DFT results

Formula	Symmetry	Functional	Remark	Mean atomic volume [A^3/atom]	experiment
dicopper tin trisulfide (Cu2SnS3)	Fdd2	r2SCAN	-	20.0	Cu2SnS3 (Cc): volume 20.11 Å³/atom (diffraction)
Sc2Cu6Ge	C2/m	SevenNet-0 (machine-learned potential)	doubtful: it relaxed to a cell whose proportions differ from the given one's by over 8%	14.6	-
Sc2In2TeSe3	R3m	r2SCAN	-	27.4	-
Zn2CdHgTe2Se2	C2	SevenNet-0+D3(BJ) (machine-learned potential)	-	28.5	-
Sc2AlB3N6	P31m	PBEsol	-	9.4	-
TaNb2VN4	P-6m2	PBEsol	-	10.1	-
Al3InAsSb3	Cm	r2SCAN	-	29.0	-
In4S3Se3	C2	HSE06	-	23.9	-
Hf2TiS5Se	Cm	r²SCAN+D3(BJ)	-	21.8	-
Ga2NbPO8	P-4	PBEsol	-	18.3	-
V5Tl	Cmmm	HISS+SOC	-	14.3	-
CsRbO	R3m	LDA	doubtful: it relaxed to a cell whose proportions differ from the given one's by over 8%	27.8	-
Hf6HgBi2	P-62m	r2SCAN	-	22.6	-
Ti4MoN4	I4/m	r2SCAN	-	10.4	-
Ta5Nb3Co	Imm2	PET-OMat-S (machine-learned potential)	-	17.4	-
Sr3CoC3N3	P6_3/m	HSE06	-	17.5	-